Crystal; Symmetry; System; measured; Functional; Remark; Result
W3MoSe12; P4, no. 75; at 4 GPa; -; GFN1-xTB (tight binding); -; atomic volume 24.0 Å^3/atom
SiPS3; Pc, no. 7; -; -; vdW-DF2; -; hole effective mass mh* harmonically averaged over directions 1.725 m_0
V2MoRu; Fm-3m, no. 225; at 1.5 GPa; -; WC; doubtful; average Fermi velocity 3.088 10⁵ m/s
Na2KS3; Amm2; +1.5% uniaxial strain along [100]; -; PBE; -; atomic volume 26.0 Å^3/atom
HfTiN2; Pmmn, no. 59; biaxially strained by +1.5% in the (001) plane, cell otherwise fixed; -; r²SCAN; -; calculated band-gap energy 0.00 eV
ScBiAl2O6; R3, no. 146; -; -; PBEsol; -; atomic volume 10.3 Å^3/atom
wolframite-type ScTaO4; -; -; -; HSE06; -; calculated minimum direct energy gap 5.755 eV
Pb2ZrNbO6; P4mm, no. 99; -; -; rSCAN; doubtful: it includes the strain energy of another functional's geometry; energy per atom referenced to the P4/mmm structure -21.25 meV atom⁻¹
NbMoN2; P3m1; at 4 GPa; -; PBEsol; -; density of states N(E) averaged over approximately EF ± 0.2 eV 0.609 states/eV per atom
Ni4AuCuSn2; R-3m, no. 166; -; -; PET-OMat-S (machine-learned potential); -; "single-crystal elastic constant C11 228.1 GPa; single-crystal elastic constant C12 119.9 GPa; single-crystal elastic constant C13 99.67 GPa; single-crystal elastic constant C33 228.8 GPa; single-crystal elastic constant C44 23.89 GPa"
Ga6P2NAs3; P31m; -; -; HSE06+D3(BJ); -; calculated band-gap energy 0.43 eV
YNbO4; P4/nbm; -; -; PBEsol; doubtful; hole effective mass mh* harmonically averaged over directions 2.336 m_0
NiSn; Pnma, no. 62; uniaxially strained by -1.5% along [001]; unstrained NiSn (P63/mmc): volume 18.18 Å³/atom (diffraction); PBEsol; -; atomic volume 16.1 Å^3/atom
Al4SbAs3; P-43m, no. 215; -; -; HSE06; -; calculated band-gap energy 1.41 eV
BaSrZr2O6; P4/mmm, no. 123; ε_biax = -1% in the (001) plane; -; PBEsol; -; ε⊥ (normal to the (001) plane) 0.489 %
Mn2P2O7; C2/m, no. 12; initial space group C2/m; -; LDA; -; smallest separation between any manganese atom and another atom 2.078 Å
Hf2CO; R-3m, no. 166; -; -; LDA; -; "density of states N(E) averaged over approximately EF ± 0.2 eV 0.265 states/eV per atom; average Fermi velocity 6.825 10⁵ m/s"
In8Te3Se3S2; P3m1; +1.2% shear strain between [11-20] and [0001]; -; PBE+D3(BJ); -; "mean NN distance 2.701 Å; smallest first-neighbour distance of selenium 2.675 Å; longest center-to-vertex distance in the Se coordination polyhedron 2.680 Å"
In3Cu5O4; C2, no. 5; -; -; r²SCAN; -; "a 6.130 Å; cell parameter along the b axis 7.356 Å; cell parameter along the c axis 8.878 Å; mass per unit volume 6.066 g/cc; mean NN distance 1.949 Å; cell angle beta (conventional cell) 96.69 °"
In; I4/mmm, no. 139; -; volume 26.02 Å³/atom (diffraction); PBEsol; -; atomic volume 25.9 Å^3/atom
CaAl2; P6/mmm, no. 191; initial space group P6/mmm; -; vdW-DF-cx; -; "single-crystal elastic constant C13 29.99 GPa; single-crystal elastic constant C33 50.28 GPa; single-crystal elastic constant C44 48.00 GPa; νH 0.169; longitudinal sound speed in the polycrystalline material 6.747 km s⁻¹; vt (polycrystal) 4.260 km s⁻¹"
TiWN2; R-3m, no. 166; at 1.5 GPa; -; PBE; -; "density of states N(E) averaged over approximately EF ± 0.2 eV 0.529 states/eV per atom; average Fermi velocity 6.047 10⁵ m/s"
W2Sn2S5Te3; P3m1, no. 156; ε_biax = +0.5% in the (0001) plane; -; r2SCAN+D3(BJ); -; ε⊥ (normal to the (0001) plane) -0.213 %
Hf3ZrS6Se2; Pm, no. 6; ε_biax = +3% in the (001) plane; -; PBE+D3(BJ); -; calculated band-gap energy 0.68 eV